Calculated properties

tetragonal Ge4 Ta1 Zr5 in #83, -2% biaxial strain parallel to (001); GGA-PBEsol; volume 18.0 Å³/atom
CsCl-type FeSi; N12; volume 10.5 Å³/atom
cubic Co1 Ta1 Ti1 W1 in #216; GGA-PBEsol; volume 14.7 Å³/atom
orthorhombic Ag1 Al4 Co1 Sc2 in #38; SevenNet-0 (machine-learned potential); volume 17.1 Å³/atom
V8FeCoZn2 in I4/mmm; r²SCAN (remark: doubtful); volume 13.2 Å³/atom
monoclinic Al5 As2 Ga1 P4 in #8; GFN1-xTB (tight binding); volume 21.6 Å³/atom
monoclinic Ag1 Ni4 Pd1 Sn8 in #12; HSE06; volume 19.3 Å³/atom
triclinic B3 Cs1 S5 in #1; HSE06; volume 24.2 Å³/atom
CsKLaBiTe4 in P2/m; GGA-PBEsol; volume 39.3 Å³/atom
hexagonal Pt1 Sn1 U1 in #189, ε_[1-100] = +1%, uniaxial; PET-OMat-S (machine-learned potential); volume 22.3 Å³/atom; vs expt.: unstrained Pt1 Sn1 U1 (F-43m): volume 24.14 Å³/atom (diffraction)
rhombohedral Co7 La3 Pd2 in #166; GGA-PBEsol; volume 15.6 Å³/atom
tetragonal Ba1 Ni1 Pb3 in #107; r²SCAN; volume 28.2 Å³/atom
tetragonal Br1 Co1 La1 Nb2 O7 in #123, +1.5% biaxial strain parallel to (001); r²SCAN; volume 15.2 Å³/atom
orthorhombic Al1 O4 W1 in #65, ε_[010] = +0.75%, uniaxial; GGA-PBEsol; volume 10.0 Å³/atom; vs expt.: unstrained Al1 O4 W1 (C2/m): volume 9.78 Å³/atom (diffraction)
orthorhombic As4 Ga5 P1 in #44; GGA-PBEsol; volume 22.1 Å³/atom
face-centered cubic Ar; vdW-DF3-opt1; volume 33.8 Å³/atom